DFT results

r²SCAN+rVV10 predicts that Ba6AgO2 (space group C2/c) has a cell volume per atom of 45 Å^3/atom.
r²SCAN+rVV10 gives the (11-24) surface of quartz-type BPO4 (space group P3121) (remark: about 0.4 eV more on a face of like energy) an electron affinity χ from a semilocal functional of 2.57 eV and a depth of the valence band maximum below the vacuum level in semilocal DFT of 10.67 eV.
r2SCAN predicts that SiPN3 (space group P21) has a density of 3.00 g cm⁻³, an energy relative to competing phases of 10 meV atom⁻¹ and a cohesive energy per atom of 5.29 eV per atom.
r2SCAN predicts that β-V4As3 has a cell volume per atom of 16 Å^3/atom. As measured, it has a volume of 15.09 Å³/atom (diffraction).
r2SCAN predicts that the (001) surface plane of Fe3Ni4Al (space group I4/mmm) has a surface energy σ of 2.4 J/m².
r2SCAN predicts that titanium(II) sulfide (TiS) (space group P-6m2) has a Wulff shape elongation of 1, a degree of flatness of the equilibrium particle shape of 1.01, a weighted surface energy γ̄ (Wulff shape) of 1.65 J/m², a formation energy of a 5-nanometer particle of -1.459 eV per atom, a Wulff shape sphericity Ψ of 0.95 and an A({0001})/A_total from the Wulff construction of 2.2 %.
r2SCAN predicts that the (211) surface of HfTaV4 (space group F-43m) has a surface energy σ of 2.5 J/m².
r2SCAN predicts that the (010) surface plane of Cr2AlB2 MAB phase has a surface energy σ of 2.4 J/m².
r2SCAN gives the S_i defect in Hf2AuN (space group P63/mmc) an excess volume of the cell with one added S atom over the pristine cell of 13.2 Å^3 and a change in the cell's net magnetic moment due to a single sulfur interstitial of 0.00 μ_B.
r2SCAN predicts that the (10-11) surface plane of YMg2 Laves phase has a surface energy σ of 1.0 J/m².
r²SCAN+rVV10 predicts that Cs6K7 (space group P63/mmc) has a calculated band gap of 0.0 eV.
r2SCAN gives Sr2La2O5 (space group Cmce) an activation energy for hole hopping of 0.26 eV.
r2SCAN predicts that Li2Mg6Al (space group Fmmm) has a total magnetic moment per atom of 0.0 μB per atom.
r2SCAN predicts that KNa2BN2 (space group I4/mmm) has a density of 2.28 g cm⁻³, an energy relative to competing phases of -36 meV atom⁻¹ and a cohesive energy per atom of 3.79 eV per atom.
r²SCAN+rVV10 gives the (100) surface plane of MnCd12As23 (space group P1) (remark: may be polar) a surface energy σ of 0.6 J/m².
HSE06 gives Ti2VO4 (space group C2/m) a maximum atomic magnetic moment μ_max of 2.13 μ_B, a magnetization of 0.00 T and an energy advantage of parallel spin alignment over the best alternative arrangement of -44 meV per magnetic atom.